GGA-PBEsol gives LaHgPb (P6₃mc) an average volume per atom of 27.9 Å³/atom.

GGA-PBEsol gives C14 NbCo₂ (P6₃/mmc) a formation energy from the elements of -0.20 eV/atom. When NbCo2 (Fd-3m) is measured, the formation enthalpy is -13.7 kcal/mol, or -0.198 eV/atom (298 K).

vdW-DF3-opt1 gives YZnIn (P-6m2) a calculated energy gap of 0.00 eV.

r²SCAN gives MgPb₃S₄ (R-3m) a ρ of 6.604 g/cm³, a mean NN distance of 2.864 angstrom, an a-axis lattice constant of 4.069 angstrom, a lattice parameter c of 40.73 angstrom and a ⟨d⟩ from the Mg site to its 6 NNs of 2.716 angstrom.

PBEsol+SOC predicts that CrIr₅ (Cmmm) (ferromagnetic alignment) has a calculated energy gap of 0.00 eV.

PET-OMAD-S (machine-learned potential) gives Sn₃Si₄C₂Ge₅ (R3m) a K_0 of 76 GPa.

HSE12s gives Mn₃Sn (P6₃/mmc) (under 2 GPa pressure) a DOS near E_F (about ±0.2 eV) of 0.456 states/eV per atom, a spin polarisation near the Fermi level of -49.26 % and a max. atomic spin moment m_s of 3.869 Bohr magnetons. As measured, Mn3Sn (P63/mmc) at ambient pressure has an ordered moment of 3 μB (for Mn, by neutron diffraction).

MACE-MPA-0 (machine-learned potential) predicts that monostrontium ruthenate (P2₁/m) has a frequency of the lowest Γ-point optical mode (negative values denote imaginary frequencies) of 86.03 1/cm.

r²SCAN gives AgAuPbO₂ (C2/c) a K_0 of 52 GPa.

GGA-PBEsol predicts that BaZn₂O₃ (Immm) has an effective mass of electrons of 0.29 m_0.

PET-OMat-S (machine-learned potential) gives TaVAu₄Ni₂ (C222) a formation energy from the elements of -0.02 eV/atom.

r²SCAN predicts that Fe₇Ru (Fm-3m) has a spin polarisation near the Fermi level of -53.62 % and a max. atomic spin moment m_s of 2.996 Bohr magnetons.

CAM-B3LYP gives MnGe₄S₅ (I4) (collinear AFM, moments changing sign from one (110) plane to the next) a calculated energy gap of 3.07 eV.

vdW-DF-cx predicts that Fe₃Ir (P6₃/mmc) (remark: doubtful: it includes the strain energy of another functional's geometry) has a formation energy from the elements of -0.08 eV/atom.

r²SCAN+D3(BJ) predicts that Cu₂RhCl₆ (R-3) has a frequency of the lowest Γ-point optical mode (negative values denote imaginary frequencies) of -523.6 1/cm.

GGA-PBEsol gives Cr₂W₅ (C2/m) (+2.4% equibiaxial strain in (010)) a DOS near E_F (about ±0.2 eV) of 0.570 states/eV per atom, an elastic strain energy of 28.71 meV/atom and an average in-plane stress (σ_xx + σ_yy)/2 (tensile > 0) of 12.92 GPa.

r²SCANh predicts that Ge (C2/m) has a calculated energy gap of 0.77 eV.

rVV10 predicts that Hf₂SnV₂S₁₀ (P-3m1) has a frequency of the lowest Γ-point optical mode (negative values denote imaginary frequencies) of -153.4 1/cm.

GGA-PBEsol gives RhAg3Cu4 (P2/m) a ρ of 10.29 g/cm³, a mean NN distance of 2.615 angstrom, an a-axis lattice constant of 4.677 angstrom, a unit-cell parameter b of 2.686 angstrom, a lattice parameter c of 8.868 angstrom and a cell angle beta (conventional cell) of 99.69 degrees.

HISS predicts that Mg₅Zn (Amm2) (+1% equibiaxial strain in (100)) has a calculated energy gap of 0.00 eV.

HSE06 predicts that Ti3C2Si (P63/mmc) has a DOS near E_F (about ±0.4 eV) of 0.250 states/eV per atom.

WC gives Li₂CdSTe (P3m1) (+4.5% equibiaxial strain in (0001)) an average volume per atom of 22.9 Å³/atom.

r²SCAN gives BaZrN₂ (R-3m) (+1.6% equibiaxial strain in (10-10)) (remark: doubtful: the average over energy may be far from the value at the Fermi level itself, and can even change the other way) a DOS near E_F (about ±0.2 eV) of 0.074 states/eV per atom.

r²SCAN gives RuBi₆O₁₂ (R-3) an a-axis lattice constant of 10.26 angstrom, a lattice parameter c of 9.344 angstrom, a ρ of 9.039 g/cm³ and a mean NN distance of 2.095 angstrom.

rev-vdW-DF2 gives Ge₆SnSe₈ (R-3) a calculated energy gap of 0.28 eV.

HSE06 predicts that hexagonal zinc telluride (P6₃mc) (+3% equibiaxial strain in (11-20), other strain components zero) has an effective mass of electrons of 0.11 m_0. Measurements on unstrained ZnTe (F-43m) find an electron mass of 0.12 m_e (weighted average over directions).

r²SCAN+D3(BJ) gives C₄H₁₁NO₂S (Pmn2₁) (remark: doubtful: two programs disagree under rVV10) an average volume per atom of 8.4 Å³/atom. Measurements on C4H11NO2S (Pmn21) find a volume of 8.89 Å³/atom (100 K, diffraction).

AM05 gives ZrW2C2 (Immm) a formation energy from the elements of -0.32 eV/atom.

PET-OMAD-S (machine-learned potential) gives LiCdBN₂ (I-4m2) a K_0 of 79 GPa.

OFR2 predicts that HfZr₂Rh₃ (Immm) has a DOS near E_F (about ±0.2 eV) of 0.457 states/eV per atom.

SCAN gives HgGe₂O₅ (P-1) (remark: doubtful: it includes the strain energy of another functional's geometry) a formation energy from the elements of -1.42 eV/atom.

HSE06 gives YMn3Al3GaO12 (R-3) (spins 120° order) a calculated minimum direct energy gap of 4.535 eV, a max. atomic spin moment m_s of 3.811 Bohr magnetons and a ΔE vs. the calculation with initially parallel spins of -9.857 meV per Mn atom.